{"compound": "NbVAl", "space_group": "Imma", "method": "PET-OMat-S (machine-learned potential)", "mean atomic volume [A^3/atom]": 16}
{"compound": "Ga5N2As2Sb", "space_group": "R3m", "system": "+2% equibiaxial strain in (0001)", "method": "r2SCAN", "mean atomic volume [A^3/atom]": 20}
{"compound": "CsAgAsCl6", "space_group": "C2", "system": "uniaxially strained by +0.5% along [001]", "method": "r2SCAN", "mean atomic volume [A^3/atom]": 34}
{"compound": "ScSe", "space_group": "P63mc", "method": "SevenNet-0 (machine-learned potential)", "remark": "doubtful: it relaxed to a cell whose proportions differ from the given one's by over 8%", "mean atomic volume [A^3/atom]": 27, "lab value": "ScSe (Fm-3m): volume = 20.09 Å³/atom (diffraction)"}
{"compound": "AgAl6", "space_group": "C2/m", "method": "EAM (force field)", "mean atomic volume [A^3/atom]": 17}
{"compound": "Ga6P2As3Sb", "space_group": "P-4m2", "system": "+1% equibiaxial strain in (001)", "method": "PBEsol", "mean atomic volume [A^3/atom]": 23}
{"compound": "SrCaN2H", "space_group": "P-1", "method": "HSE06", "mean atomic volume [A^3/atom]": 16}
{"compound": "TaVCu6Zn4", "space_group": "I4/mmm", "system": "external pressure of 15 GPa", "method": "SOGGA", "mean atomic volume [A^3/atom]": 12}
{"compound": "KInC2O6", "space_group": "R-3", "system": "+0.8% equibiaxial strain in (0001)", "method": "HSE06", "mean atomic volume [A^3/atom]": 13}
{"compound": "SrCaMgPAs", "space_group": "Cmc21", "system": "external pressure of 1.5 GPa", "method": "LDA", "mean atomic volume [A^3/atom]": 24}
{"compound": "Ir4Pd2InGa5", "space_group": "I4/mmm", "method": "HSE06", "mean atomic volume [A^3/atom]": 15}
{"compound": "AlTaO4", "space_group": "P2/c", "method": "BLYP", "mean atomic volume [A^3/atom]": 11, "lab value": "AlTaO4 (C2/m): volume = 11.73 Å³/atom (diffraction)"}
{"compound": "Fr2KLaI6", "space_group": "Fm-3m", "method": "HSE06", "mean atomic volume [A^3/atom]": 56}
{"compound": "L12 ZrPt3", "space_group": "Pm-3m", "system": "-1.5% equibiaxial strain in (001)", "method": "PBEsol", "mean atomic volume [A^3/atom]": 16, "lab value": "unstrained ZrPt3 (Pm-3m): volume = 15.88 Å³/atom (diffraction)"}
{"compound": "InAl2N3", "space_group": "Imm2", "system": "+0.5% equibiaxial strain in (010)", "method": "PBEsol", "mean atomic volume [A^3/atom]": 12}
{"compound": "D022 VAl3", "space_group": "I4/mmm", "method": "r2SCAN", "mean atomic volume [A^3/atom]": 14}
{"compound": "V6RuMo", "space_group": "P4/mmm", "method": "PBEsol", "mean atomic volume [A^3/atom]": 13}
{"compound": "BeAg2I3Br", "space_group": "Cm", "method": "GFN1-xTB (tight binding)", "mean atomic volume [A^3/atom]": 34}
{"compound": "PtCd3", "space_group": "Pmmm", "method": "LDA", "mean atomic volume [A^3/atom]": 17}
{"compound": "Mg2AuNi", "space_group": "P4/mmm", "method": "PBEsol", "mean atomic volume [A^3/atom]": 15}
{"compound": "black P", "space_group": "Cmce", "method": "optB88-vdW", "mean atomic volume [A^3/atom]": 20, "lab value": "volume = 19.03 Å³/atom (293 K, diffraction)"}
{"compound": "CdZn3S4", "space_group": "R3m", "system": "external pressure of 6 GPa", "method": "HSE06", "mean atomic volume [A^3/atom]": 20}
{"compound": "Fr2SeS2", "space_group": "Cmc21", "method": "r2SCAN", "mean atomic volume [A^3/atom]": 38}
{"compound": "ZnCd3P8", "space_group": "P1", "method": "SevenNet-0 (machine-learned potential)", "mean atomic volume [A^3/atom]": 23}
{"compound": "RuAl", "space_group": "P42/mmc", "method": "AM05", "mean atomic volume [A^3/atom]": 14, "lab value": "RuAl (Pm-3m): volume = 13.39 Å³/atom (diffraction)"}
{"compound": "BaAg2Al", "space_group": "R-3m", "method": "r2SCAN", "mean atomic volume [A^3/atom]": 27}
{"compound": "cinnabar-type HgTe", "system": "-1% equibiaxial strain in (11-20)", "method": "HSE06", "mean atomic volume [A^3/atom]": 33, "lab value": "unstrained HgTe (F-43m): volume = 33.85 Å³/atom (diffraction)"}
{"compound": "Na2InAlSe4", "space_group": "I-4", "method": "PET-OMAD-S (machine-learned potential)", "mean atomic volume [A^3/atom]": 28}
{"compound": "YScGaN3", "space_group": "P3m1", "system": "uniaxially strained by +1% along [1-100]", "method": "LDA", "mean atomic volume [A^3/atom]": 11}
{"compound": "Rb2LiIrF6", "space_group": "Fm-3m", "method": "ωB97X", "mean atomic volume [A^3/atom]": 14}
{"compound": "MgCd2S3", "space_group": "P3m1", "system": "-2% equibiaxial strain in (0001)", "method": "r2SCAN", "mean atomic volume [A^3/atom]": 24}
{"compound": "Ga8As5Sb3", "space_group": "R3m", "method": "PET-OMAD-S (machine-learned potential)", "mean atomic volume [A^3/atom]": 25}